| Compound | Space group | Case | observed | Method | Result |
|---|---|---|---|---|---|
| BiI3-type arsenic triiodide | - | - | formation enthalpy = -57 kJ/mol (298 K) | r2SCAN+D4 | formation energy -0.2 eV/atom |
| orthorhombic Ra2BiO4 | Cmmm | - | - | DFT-r2SCAN | density 8.90 g/cm³; cohesive energy 4.51 eV/atom; states at Fermi level 0.023 per eV per atom |
| orthorhombic Na2Ba2(CO3)3 | Amm2 | - | - | DFT-r2SCAN | net magnetic moment 0.0 μB/atom |
| GdFeB4 | Cmmm | - | - | DFT-r2SCAN | formation energy -0.5 eV/atom |
| tetragonal Pa2RuSb4 | P-4m2 | - | - | DFT-PBE | volume 25 Å³/atom |
| Na2S | Pnma | - | Na2S (Fm-3m): volume = 23.39 Å³/atom (diffraction) | DFT-r2SCAN | volume 21 Å³/atom |
| hexagonal NaCuS | P63/mmc | - | - | PBEsol, harmonic | lowest optical phonon at Γ (negative if imaginary) by PBEsol 62 cm⁻¹; highest phonon at Γ without the LO shift by PBEsol 283 cm⁻¹; lowest phonon among the waves that double the cell (negative if imaginary) by PBEsol 41 cm⁻¹; most imaginary phonon (negative, or 0 if there is none) by PBEsol 0 cm⁻¹; top of the phonon spectrum by PBEsol 352 cm⁻¹; mean phonon frequency by PBEsol 174 cm⁻¹ |
| rosiaite-type nickel antimonate | P-31m | - | - | DFT-r2SCAN | net magnetic moment 0.0 μB/atom |
| tetragonal RaAl2Se4 | I422 | - | - | the Bethe-Salpeter equation (on r2SCAN's bands) | binding energy of the lowest singlet exciton by the Bethe-Salpeter equation 0.256 eV |
| orthorhombic MnFe2SiN4 | Pmn21 | element: Fe | - | r2SCAN, contact part | contact hyperfine field at Fe 21.4 T |
| tetragonal MnIr2Ga4 | I41/a | - | - | DFT-r2SCAN | net magnetic moment 0.0 μB/atom |
| monoclinic Sr(OH)2·2H2O | Cm | - | - | r2SCAN+rVV10 | formation energy -1.5 eV/atom |
| rhombohedral Lu2ZnTiO6 | R3 | - | - | DFT-r2SCAN | density 7.78 g/cm³; cohesive energy 6.34 eV/atom |
| rhombohedral ordered WSe1.5S0.5 | R3m | - | - | DFT-HSE06 | calculated band gap 1.5 eV |
| trigonal Au7P10I | P-31m | - | - | DFT-HSE06 | calculated band gap 0.9 eV |
| rhombohedral CsLaS2 | R-3m | - | - | DFT-HSE06 | calculated least direct gap 3.56 eV; density 4.26 g/cm³; energy above competing phases -141 meV/atom |
| triclinic In(OH)2F·H2O | P-1 | - | - | DFT-HSE06 | calculated band gap 5.4 eV |
| trigonal LuAlTeO6 | P312 | - | - | DFT-HSE06 | volume 12 Å³/atom |
| K3VO4 | Pmn21 | - | - | DFT-r2SCAN | density 2.40 g/cm³; cohesive energy 4.65 eV/atom |
| monoclinic LiCoSbO4 | C2/m | - | - | DFT-r2SCAN | density 5.71 g/cm³; energy above competing phases 60 meV/atom; cohesive energy 4.50 eV/atom |
| half-Heusler ThPtSn | - | - | - | r2SCAN+rVV10 | formation energy -1.2 eV/atom |
| Ti3Pt | Pm-3m | (110) surface | - | DFT-r2SCAN | work function 3.0 eV |
| monoclinic Rb3CrI5F | Pm | - | - | r2SCAN+rVV10 | formation energy -1.5 eV/atom |
| TlPbLaSe6 | I422 | - | - | DFT-HSE06 | calculated least direct gap 1.45 eV |
| orthorhombic K2PdP2 | Cmcm | - | volume = 26.05 Å³/atom (diffraction) | DFT-HSE06 | volume 27 Å³/atom |
| trigonal TlPd2Se3 | P-3m1 | - | - | optB86b-vdW | volume 23 Å³/atom |
| KAgS | I4/mmm | - | - | DFT-PBE | density 2.84 g/cm³; energy above competing phases 18 meV/atom; cohesive energy 2.86 eV/atom |
| cubic TmPt2 | Fd-3m | - | volume = 17.97 Å³/atom (diffraction) | DFT-PBE | volume 19 Å³/atom |
| Cs2PdBr5 | I4mm | - | - | HSEsol | largest atomic moment 0.41 μB; magnetisation 0.00 T; lead of parallel spins over the best other order -8 meV per magnetic atom |
| rhombohedral potassium magnesium carbonate | R-3m | without spin polarization | - | DFT-r2SCAN | calculated band gap 4.9 eV |
| monoclinic Rb2CoBr4 | P21/m | - | - | r2SCAN+U | largest atomic moment 2.59 μB; magnetisation 0.00 T; lead of parallel spins over the best other order -1 meV per magnetic atom |
| orthorhombic Sr2Mn3Ti2O10 | Imm2 | - | - | DFT-r2SCAN | net magnetic moment 0.2 μB/atom |